At the PET-OMat-S (machine-learned potential) level, V substituting for Zr in Zr2FePd9 [P4/mmm] (1 in 4) shows a substitution energy E_sub of 2.41 eV.
At the r²SCAN+rVV10 level, FePd2Pt2 [Cm, monoclinic] shows a net magnetization of 0.94 μB/atom.
At the HSEsol level, a (10-11)-oriented Pd2Ni2Zn3 surface [R-3m, rhombohedral] (3.5 Å film) shows a computed electronic band gap of 0.00 eV.
According to DFT-PBEsol, a neutral Ir interstitial in La2Ir4AsP3 [P-4m2] (30-atom cell) has a density of states within about 0.4 eV of the Fermi energy of 0.418 states/eV per atom.
At the DFT-HSE06 level, neutral antisite gallium on the aluminum sublattice (site 4 of 4) in InGa2Al5N8 [Pmm2, orthorhombic] (32-atom cell, from the pure elements) (remark: doubtful: it includes the strain energy of another functional's geometry) shows a defect formation enthalpy ΔH_f of 2.49 eV.
At the r²SCAN+D3(BJ) level, a (11-20)-oriented LaRuSbO6 surface [P312, trigonal] (10.5 Å film) shows a net magnetization of 0.11 μB/atom.
At the DFT-r2SCAN level, the neutral zinc vacancy in MgZn2S3 [Cmc2_1, orthorhombic] (48-atom cell) shows a total magnetization of the cell of 2 Bohr magnetons and a maximum spin magnetic moment on a single atom of 0.281 Bohr magnetons.
According to DFT-r2SCAN, a (110)-oriented TiIrCoSi surface [F-43m, cubic] (6.3 Å film) (remark: not the ground state) has a specific surface energy of 2.09 J/m^2.
At the r²SCAN+D4 level, the neutral cadmium vacancy (site 1 of 2) in ordered Mg0.25Cd0.75Te [I-42m, tetragonal] (40-atom cell, from the pure elements) (remark: doubtful) shows a defect formation enthalpy ΔH_f of 3.16 eV.
According to DFT-HSE06, the (100) surface of Ru3Rh [Imm2] (8.1 Å film) has a workfunction of 4.38 eV.
At the DFT-PBEsol level, Ga substituting for Zn (site 1 of 2) in ScZr5Zn4 [P4/mmm] (1 in 16) (remark: doubtful: it relaxed to a cell whose proportions differ from the given one's by over 8%) shows a substitution energy E_sub of -0.71 eV.
At the DFT-HSE06 level, Sr2ZnNBi [P2_1/m, monoclinic] shows a computed E_g (direct) of 0.625 eV.
At the DFT-HSE06 level, a (11-20)-oriented SrCuAs surface [P6_3/mmc, hexagonal] (6.3 Å film) shows a computed E_g (direct) of 0.858 eV.
At the DFT-HSE06 level, an indium substitutional on lead (site 1 of 3) in Pb5SnTe6 [P-3m1, trigonal] (1 in 15) (remark: doubtful: it includes the strain energy of another functional's geometry) shows a substitution energy E_sub of 0.56 eV.
At the PET-MAD-S 1.6 (machine-learned potential) level, P substituting for Te (site 4 of 4) in Cd5STe4 [Cm] (1 in 12) shows a substitution energy E_sub of 1.23 eV.
At the DFT-PBEsol level, Au2PdSn [I-4m2, tetragonal] shows a K_0 of 145 GPa.
According to PET-OMat-S (machine-learned potential), V2FePt3 [Cmmm, orthorhombic] (remark: not the ground state) has a ΔE_f of -0.44 eV/atom.
According to DFT (LDA), CrIrGa2 [Fm-3m, cubic] has a net magnetization of 0.73 μB/atom.
According to DFT-HSE06, a sheet of SnCl2 [C2/m] (1 layer) has a computed E_g (direct) of 3.456 eV and a hole effective mass m_h* harmonically averaged over directions of 2.032 m0. When bulk SnCl2 (Pnma) is measured, the band gap is 3.9 eV (300 K, diffuse reflectance).
At the DFT-r2SCAN level, Ta2NbW5 [I4/mmm, tetragonal] shows an a of 4.539 Å, a cell parameter along the c axis of 12.85 Å, a density of 17.24 g/cm3, a mean nearest-neighbor separation of 2.774 Å and a minimum atomic pair distance r_min of 2.768 Å.
According to rVV10, a sheet of PtTeSe4 [C2/m] (3 layers) has a mean nearest-neighbor separation of 2.638 Å, a thickness between the outermost atoms of 14.58 Å and a mean interlayer spacing ⟨d⟩ of 5.677 Å.
At the HSE12s level, Au substituting for Pd in Ca2PtPdSn4 [Amm2] (1 in 4) shows a density of states within about 0.4 eV of the Fermi energy of 0.281 states/eV per atom.
At the DFT-r2SCAN level, Co substituting for Cu (site 6 of 6) in Cu11Sb3 [Pm] (1 in 22) shows a density of states within about 0.4 eV of the Fermi energy of 0.252 states/eV per atom, a spin polarisation near the Fermi level of -8.08 % and a maximum spin magnetic moment on a single atom of 1.762 Bohr magnetons.
According to DFT (LDA), CaPd12Sn3 [P4/mmm, tetragonal] has a density of states within about 0.4 eV of the Fermi energy of 0.569 states/eV per atom.
According to r²SCAN+rVV10, the (101) surface of Ni5Ga4Al [P4/mmm] (8.5 Å film) has a specific surface energy of 2.33 J/m^2.
According to HSE03, a 2D sheet of ScGeBiTe4 [R3m, rhombohedral] (1 layer) has a computed electronic band gap of 1.18 eV.
At the DFT (LDA) level, the (110) surface of Mg2NiAg [P4/mmm] (6.5 Å film) (remark: doubtful) shows a density of states within about 0.2 eV of the Fermi energy of 0.448 states/eV per atom.
At the DFT-r2SCAN level, the (0001) surface of Fe3Pt [R-3m] (3.4 Å film) shows a workfunction of 4.14 eV.
According to DFT-HSE06, a (0001) surface slab of ordered GaP0.5As0.5 (about 13 Å thick, with Al for the outermost Ga) (remark: doubtful: this k-mesh is coarse for a metal) has a workfunction of 3.95 eV.
At the DFT-r2SCAN level, a (101)-oriented BaMg surface [P4/mmm, tetragonal] (12.1 Å film) shows a specific surface energy of 0.43 J/m^2.
According to HSE12s, a (010)-oriented CrMnSb2O8 surface [Cmmm, orthorhombic] (9.9 Å film) (remark: not the ground state) has an ionization energy of 8.37 eV.
At the r²SCAN+rVV10 level, an antimony substitutional on sulfur (site 1 of 3) in tetragonal indium(III) sulfide (1 in 24) shows a computed energy of the lowest unoccupied state relative to the highest occupied state of 0.000 eV.